A neutral Ru vacancy in RuCuAg (I4mm) (27-atom cell) was studied in DFT-PBEsol, where its density of states N(E) averaged over approximately EF ± 0.4 eV equals 0.803 states/eV per atom.
The (110) surface plane of niobium nickel silicide (NbNiSi) (F-43m) (7.9 Å thick film) was studied in DFT-PBEsol, where its E_vac − EF equals 4.77 eV.
FeRh2Ni intermetallic (P-6m2) was studied in DFT-PBEsol (remark: doubtful), where its lattice parameter a equals 2.613 Å, its unit cell dimension c equals 8.126 Å, its volumetric mass density equals 11.07 g/cc, its mean distance to the closest neighbouring atom equals 2.513 Å and its minimum nearest-neighbour distance equals 2.495 Å.
A Mg-for-Ga substitution in ordered Ga0.5Al0.5BN2 (Cm) (1 of 4 replaced) was studied in DFT-PBEsol, where its lattice parameter a equals 10.53 Å, its b-axis length equals 2.810 Å, its unit cell dimension c equals 5.060 Å, its average distance from the dopant site to its 4 nearest neighbors equals 1.938 Å and its atomic volume change ΔΩ/Ω0 equals 0.432 %.
D022 NbPd3 (I4/mmm) was studied in DFT (r2SCAN), where its density of states N(E) averaged over approximately EF ± 0.2 eV equals 0.467 states/eV per atom and its mean carrier speed at the Fermi energy equals 4.667 10⁵ m/s.
Within DFT-PBEsol, a S-for-N substitution (next to 1 Ge and 2 Si) in GeSiN2O (P2_1) (12.5% S substitution) is found to have a lattice parameter a of 5.484 Å, a b-axis length of 5.096 Å, a unit cell dimension c of 5.482 Å, an average distance from the dopant site to its 3 nearest neighbors of 2.236 Å and an atomic volume change ΔΩ/Ω0 of 5.091 %.
scandium niobium silicide (ScNbSi2) (Pmn2_1) was studied in AM05 (remark: doubtful: it includes the strain energy of another functional's geometry), where its formation energy per atom equals -0.82 eV per atom.
The (100) surface of Si5C (I-4m2) (7.1 Å film, hydrogen-capped) was studied in DFT-PBEsol, where its E_vac − E_CBM equals 4.00 eV.
ordered PtSi0.25Ge0.75 (Pm) was studied in DFT (r2SCAN), where its lattice parameter a equals 5.746 Å, its b-axis length equals 3.675 Å, its unit cell dimension c equals 6.103 Å and its ∠(a, c) of the conventional cell equals 90.16 degrees.
Within DFT-PBEsol, an I-for-Se substitution (site 1 of 2) in Cd3SeTe2 (P3m1) (1 of 6 replaced) is found to have a lattice parameter a of 4.541 Å, a unit cell dimension c of 22.14 Å, an average distance from the dopant site to its 4 nearest neighbors of 3.062 Å and an atomic volume change ΔΩ/Ω0 of 2.445 %.
Within DFT-PBEsol, Sr3SnTi2O9 (Cmmm) is found to have a formation energy per atom of -2.95 eV per atom.
Within DFT-PBEsol, MnP-type rhodium germanide is found to have a mean atomic volume of 14.9 Å3/atom. Experimentally, RhGe (Pnma) has a volume of 15.01 Å³/atom (diffraction).
Within hybrid DFT (HSE06), an ultrathin sheet of ordered W0.5Mo0.5SeTe (Pmn2_1) (2-layer) (remark: doubtful: the step to a band edge, which was taken from another method's bands, may not hold here) is found to have a calculated E_gap of 0.00 eV.
An ultrathin sheet of ordered WSe1.75S0.25 (R3m) (1-layer slab) was studied in HSE06@PBE (remark: doubtful), where its E_vac − E_CBM equals 3.15 eV.
The (001) surface plane of ordered Hf0.5Zr0.5O2 (P2_1/c) (10.7 Å thick film) was studied in DFT-PBEsol, where its surface formation energy equals 1.45 J m⁻².
Within DFT-PBEsol, the (100) surface of PtNiSi2 (Pmn21) (5.2 Å film) is found to have a surface formation energy of 1.85 J m⁻².
Within r2SCAN0, Li4Cl3Br (R-3m) is found to have a calculated largest eigenvalue gap in the neighborhood of the Fermi level of 7.528 eV and a calculated HOMO-LUMO gap of 7.528 eV.
tin tungsten oxide (SnWO5) (Pmma) was studied in DFT-PBEsol, where its density of states N(E) averaged over approximately EF ± 0.4 eV equals 0.161 states/eV per atom.
A neutral Zr monovacancy in B1 zirconium nitride (Zr-rich limit, 32-atom supercell) was studied in SevenNet-l3i5 (machine-learned potential), where its energy of formation equals 3.10 eV.
Ta (Im-3m) was studied in DFT-PBE, where its density of states N(E) averaged over approximately EF ± 0.4 eV equals 1.272 states/eV per atom.
The (100) surface plane of Cd3SeS2 (Imm2) (4.2 Å thick film) was studied in DFT (r2SCAN), where its E_vac − E_CBM equals 3.72 eV.
cobalt monoboride (Pnma) was studied in AM05 (remark: doubtful), where its density of states N(E) averaged over approximately EF ± 0.2 eV equals 0.180 states/eV per atom.
Within rVV10, an ultrathin sheet of Bi5Sb3S6Se6 is found to have a mixing enthalpy ΔH_mix with respect to Bi4S3Se3 and Sb4S3Se3 in the same 2D structure of 2.731 meV atom⁻¹.
A neutral O monovacancy (site 2 of 2) in ordered LiTa0.5Nb0.5O3 (R3) (calculated in a cell of 40 atoms) was studied in DFT-PBE, where its average nearest-neighbor outward relaxation at the defect site equals 0.057 Å and its maximum atomic displacement in the host lattice equals 0.141 Å.
Within DFT (r2SCAN), NaLi3I4 (Pm-3m) is found to have a mean atomic volume of 29.0 Å3/atom.
Within LDA+SOC, a (111) film of In (about 8 Å thick) (remark: doubtful) is found to have a density of states N(E) averaged over approximately EF ± 0.2 eV of 0.478 states/eV per atom.
An ultrathin sheet of beta-indium monoselenide (2-layer) was studied in PBE+D3(BJ), where its ionisation energy equals 5.66 eV.
titanium tantalum palladium germanide (Ti2TaPd3Ge3) (Amm2) was studied in DFT (r2SCAN), where its formation energy per atom equals -0.60 eV per atom.
The (111) surface plane of fluorite cadmium fluoride (15.9 Å thick film) was studied in HSE06@PBE, where its E_vac − E_CBM equals 4.97 eV. In the lab, CdF2 (fluorite, Fm-3m) shows an electron affinity of 4 eV (single crystal, photoemission yield).
Within DFT-PBEsol, In3AlGa2Zn3O12 (Cm) is found to have a CBM effective mass of 0.20 mₑ.
The (110) surface plane of fluorite-type nickel disilicide (3.8 Å thick film) was studied in DFT-PBEsol, where its mean distance to the closest neighbouring atom equals 2.291 Å, its film thickness (nucleus to nucleus) equals 2.029 Å and its minimum nearest-neighbour distance equals 2.291 Å.
An ultrathin sheet of hafnium oxide (P-3m1) (3-layer) was studied in HSE06@PBE, where its ionisation energy equals 9.05 eV.